First-principles data

Calculations on cuprite red copper oxide (+1.5% biaxial strain in the (001) plane) with PET-OMat-S (machine-learned potential) yield an average volume per atom of 13.1 Å³/atom. In experiments on unstrained Cu2O (Pn-3m), the volume is 12.97 Å³/atom (diffraction).
Calculations on ZrSSe (No. 12) with PET-OMat-S+D3(BJ) (machine-learned potential) yield an average volume per atom of 23.2 Å³/atom.
With PBE+D3(BJ), we obtain for Sb2Te3 (diantimony tritelluride) (No. 71) an average volume per atom of 30.5 Å³/atom. Experiment gives Sb2Te3 (R-3m) a volume of 31.24 Å³/atom (diffraction).
With SevenNet-0 (machine-learned potential), we obtain for wurtzite aluminium nitride an average volume per atom of 10.6 Å³/atom. Experiment gives AlN (P63mc) a volume of 10.43 Å³/atom (diffraction).